First-principles data

| formula | space group | system | theory | result | measured |
|---|---|---|---|---|---|
| SrCrO4 | P21/c | - | vdW-DF2 | theoretical band-gap energy 2.56 eV | band gap 2.44 eV |
| K2ZnSn2Se6 | P4/ncc | on the r2SCAN+rVV10 structure | mBJ | theoretical band-gap energy 2.22 eV | K2ZnSn2Se6 (tetragonal): band gap 1.71 eV |
| TiRh3 | Pm-3m, #221 | - | optB88-vdW | mean atomic volume 14.2 Å³ per atom | volume 13.96 Å³/atom (diffraction) |
| cubic iron germanide | - | - | vdW-DF-cx | P-wave velocity 5.94 km/s; shear wave velocity 3.28 km/s; Debye characteristic temperature 472 K | Debye temperature 390 K (cubic B20, single crystal, calorimetric, low-temperature specific heat) |
| KBiSe2 | R-3m, #166 | - | r²SCAN-L | E_form -0.90 eV/atom | - |
| chalcopyrite copper aluminum sulfide | - | - | rev-vdW-DF2 | mean atomic volume 18.5 Å³ per atom | volume 18.38 Å³/atom (diffraction) |
| K2Sn2S5 | C2/c, #15 | - | HSE06, corrected for spin-orbit coupling | E_form -0.83 eV/atom | - |
| KOH (potassium hydroxide) | P21/c, #14 | - | SCAN | a-axis lattice constant 5.552 angstrom; lattice parameter b 3.943 angstrom; lattice parameter c 7.808 angstrom; β 110.95 deg | a = 5.947 Å (77 K, neutron powder diffraction, on the paper's own axes) |
| MnB4 (manganese tetraboride) | P21/c, #14 | - | GGA-PBEsol | total magnetic moment per atom 0.00 Bohr magnetons per atom | - |
| Rb2In2(Te4O10)(TeO3)2 | P-1, #2 | - | r²SCAN+D4 | E_form -1.42 eV/atom | - |
| K2Mo3O10 (potassium trimolybdate) | C2/c, #15 | - | B3LYP | mean atomic volume 17.9 Å³ per atom | volume 16.02 Å³/atom (diffraction) |
| perovskite erbium orthoferrite | - | - | HSEsol | E_form -2.88 eV/atom | formation enthalpy -1397 kJ/mol (compiled experimental thermochemistry) |